Task: estimate the DD-r²SCANH result for Ba1 C1 Cs1 F1 O3 in P-6m2.
Answer: calculated bandgap 8.37 eV

Task: estimate the DD-r²SCANH+SOC result for WS3 in P4/ncc.
Answer: calculated bandgap 1.55 eV

Q: What does r²SCAN+rVV10 give for Ge2 Se1 in P21/m?
A: The calculated bandgap is 0.00 eV.

Q: What does r²SCAN give for ordered AuIn0.5Ga0.5S2 in I-4 (remark: doubtful: the gap is so narrow that the bands may be crossed or inverted)?
A: The calculated bandgap is 0.02 eV.

Q: What does AM05 give for ordered Cd0.25Zn0.75Te in R3m (+4.5% [11-20] uniaxial strain)?
A: The calculated bandgap is 0.80 eV.

Q: What does r²SCAN give for In1 Na3 O8 P2 in C2/m?
A: The calculated bandgap is 4.24 eV.

Q: What does rMS-RPBEl give for Lu1 Zr3 in Pmm2?
A: The calculated bandgap is 0.00 eV.

Q: What does r²SCAN give for Ru1 Ta1 Ti2 in P4/mmm?
A: The calculated bandgap is 0.00 eV.

Task: estimate the HISS+SOC result for ordered Mg0.25Cd0.5Zn0.25O in Imma.
Answer: calculated bandgap 2.86 eV

Task: estimate the HSE result for Ag2 Se3 Si1 in P21/c (same cell size and shape as Ag2SiS3).
Answer: calculated bandgap 1.75 eV

Task: estimate the HSE06@PBE result for P2 Sr1 Zn2 in P-3m1 (at 6 GPa).
Answer: calculated bandgap 1.43 eV
When P2 Sr1 Zn2 (P-3m1) is measured, the optical gap is 1.7 eV (an indirect gap, at an unstated temperature, from a diffuse-reflectance Tauc plot, on a powder).

Q: What does HSE give for ordered Sn0.6Ge0.4Se2 in P-3m1?
A: The calculated bandgap is 0.00 eV.

Q: What does HSE give for C1 Pt1 V2 in R3m?
A: The calculated bandgap is 0.00 eV.

Task: estimate the HSE result for ordered ZnS0.5Te0.5 in R3m.
Answer: calculated bandgap 1.24 eV
When ZnS0.5Te0.5 (alloy) is measured, the band gap is 2.36 eV.

Task: estimate the LDA result for Au2 Mo1 Ta1 in Pmmm.
Answer: calculated bandgap 0.00 eV

Q: What does HSEsol give for Cu2 Ge1 Mn1 Se3 Te1 in Cm?
A: The calculated bandgap is 0.91 eV.

Q: What does HSE give for SrTiPd2Al in I-4m2?
A: The calculated bandgap is 0.00 eV.

Q: What does GGA-PBEsol give for Al4N3P in I-42m (on the lattice of Ga4N3P)?
A: The calculated bandgap is 0.86 eV.

Task: estimate the GGA-PBEsol result for HfSnS4 in I-4.
Answer: calculated bandgap 1.47 eV

Task: estimate the HSE result for Hg2 Mg1 Sn1 Te4 in I-4.
Answer: calculated bandgap 0.94 eV

Q: What does GW (G0W0 from HSE06) give for ordered CdSnAs0.5P1.5 in C2?
A: The calculated bandgap is 1.03 eV.

Q: What does PBEsol+DMFT give for Cu2 Ni1 O4 Si1 in P2/m (+0.8% [001] uniaxial strain)?
A: The calculated bandgap is 2.01 eV.

Q: What does HSE give for Mg1 Pd2 Sc1 Y1 in I-4m2?
A: The calculated bandgap is 0.00 eV.

Task: estimate the HISS result for Ge2 In1 O7 Y1 in C2 (biaxially strained by +2% in the (001) plane).
Answer: calculated bandgap 5.59 eV

Task: estimate the SCAN result for Al2 Ga1 Hf1 in I4/mmm.
Answer: calculated bandgap 0.00 eV

Q: What does HSE give for Ba1 Br1 S1 in Immm?
A: The calculated bandgap is 3.44 eV.

Q: What does LDA give for monoclinic AlNbO4 in C2/m?
A: The calculated bandgap is 3.53 eV.

Task: estimate the r²SCAN0 result for As1 Br6 Li2 Na1 in R-3.
Answer: calculated bandgap 4.79 eV

Q: What does HSE give for BaZn2Al2 in P4/mmm?
A: The calculated bandgap is 0.00 eV.

Q: What does DD-r²SCANH give for Cd1 Li2 S1 Se2 Si1 Te1 in Cm (+2.4% (001) biaxial strain, out-of-plane dimension fixed)?
A: The calculated bandgap is 2.84 eV.

Q: What does GGA-PBEsol give for ordered PtS0.5Se0.5 in P-4m2 (-3% [110] uniaxial strain)?
A: The calculated bandgap is 0.22 eV.

Q: What does GGA-PBEsol give for Cs1 I4 In2 Tl1 in P2/m (-1% [010] uniaxial strain)?
A: The calculated bandgap is 1.70 eV.